Computed values

Si3 Sn1 (#160), under uniaxial strain of +3% in the [0001] direction, other dimensions fixed
functional: DFT (PBE)
remark: doubtful: so small a gap may close between the k-points
calculated band gap Eg: 0.05 eV

Ta2O5 (tantala) (#59), under uniaxial strain of +3% in the [001] direction, other dimensions fixed
functional: DFT (PBEsol)
average nearest-neighbor distance ⟨dNN⟩: 1.896 Å
smallest first-neighbour distance of tantalum: 1.841 Å
largest Ta–ligand distance in the first coordination shell: 2.197 Å

TlSe (thallium monoselenide) (#194), starting prototype: NiAs
functional: MS2
remark: doubtful
Fermi-surface average of vF: 7.238 10⁵ m/s

rock-salt gallium nitride (#225), -1.5% isotropic strain within the (001) plane
functional: SevenNet-0+D3(BJ) (machine-learned potential)
softest optical mode frequency at q = 0 (negative if unstable): -145.6 1/cm

Li1 Na1 Se1 (#216)
functional: DFT-LDA
calculated band gap Eg: 2.57 eV

C1 Nb1 Ta1 (#156), -1.5% [0001] uniaxial strain
functional: PET-OMAD-S (machine-learned potential)
strain energy Es: 3.026 meV per atom
σ (uniaxial, tension positive): -4.710 GPa

SnSiO4 (Cmmm), -0.75% biaxial strain in the (010) plane
functional: DFT (PBEsol)
static dielectric constant κ: 12.7

Li1 Nb1 S3 (#161)
functional: r2SCAN+D3(BJ)-ATM
V/N: 19.1 Å3/atom

O8 Sc1 Ta1 Zr2 (#82)
functional: DFT-LDA
calculated min. direct gap: 3.661 eV

In1 Ti1 (#187)
functional: MACE-MPA-0 (machine-learned potential)
formation energy: -0.02 eV/atom

rock-salt SrO (Fm-3m)
functional: HSE06@PBE
calculated band gap Eg: 5.00 eV
experiment: band gap 5.77 eV

YCl (yttrium monochloride), 2D sheet, biaxial in-plane strain ε = -1.2%
functional: DFT (PBE)
density of states within about 0.2 eV of the Fermi energy: 1.487 states/eV per atom

RuCo2Cu (Imm2), -4.5% uniaxial strain along [010], other dimensions held
functional: DFT (PBEsol)
average nearest-neighbor distance ⟨dNN⟩: 2.435 Å
smallest first-neighbour distance of cobalt: 2.435 Å
largest Co–ligand distance in the first coordination shell: 2.548 Å

zinc-blende SiSn
functional: GFN1-xTB (tight binding)
V/N: 27.4 Å3/atom

MnS2 (manganese disulfide) (#205)
functional: r2SCAN meta-GGA
density of states within about 0.4 eV of the Fermi energy: 0.183 states/eV per atom
spin polarisation in the vicinity of the Fermi level: -86.90 %
highest spin magnetic moment among all atomic sites: 1.175 μB
experiment: MnS2 (pyrite, Pa-3): ordered moment 5 μB (for Mn)

Eu1 Ge2 Zn2 (#139)
functional: DFT (PBE)
highest spin magnetic moment among all atomic sites: 6.564 μB

HgGaSeTe (P-6m2)
functional: PBE+D3(BJ)
remark: doubtful
density of states within about 0.2 eV of the Fermi energy: 0.031 states/eV per atom

SrLaGaO4 (I4mm), -1.5% biaxial strain in the (100) plane, other dimensions held
functional: DFT (PBEsol)
remark: without LO-TO splitting
maximum zone-center phonon frequency (no LO-TO splitting): 704 1/cm
experiment: unstrained SrLaGaO4 (alloy, I4/mmm): highest zone-centre phonon 663.2 cm⁻¹ (300 K, infrared reflectance fit)

spinel CoCr2O4 (Fd-3m)
functional: DFT (PBE)
highest spin magnetic moment among all atomic sites: 2.980 μB

Al1 In1 Mg1 O4 (#160), pressurized to 3 GPa
functional: DFT (PBE)
volumetric change: -1.832 %

Co2 Fe1 Ni1 (#166)
functional: DFT (PBE)
formation energy: 0.04 eV/atom

NaNbO2 (R-3m)
functional: PW91
density of states within about 0.2 eV of the Fermi energy: 0.356 states/eV per atom

F6 Fe1 K3 (#225)
functional: DFT-LDA
remark: doubtful: it includes the strain energy of another functional's geometry
formation energy: -2.75 eV/atom

Al8 Cu1 Ni6 Pt1 (#47)
functional: SevenNet-l3i5 (machine-learned potential)
V/N: 12.5 Å3/atom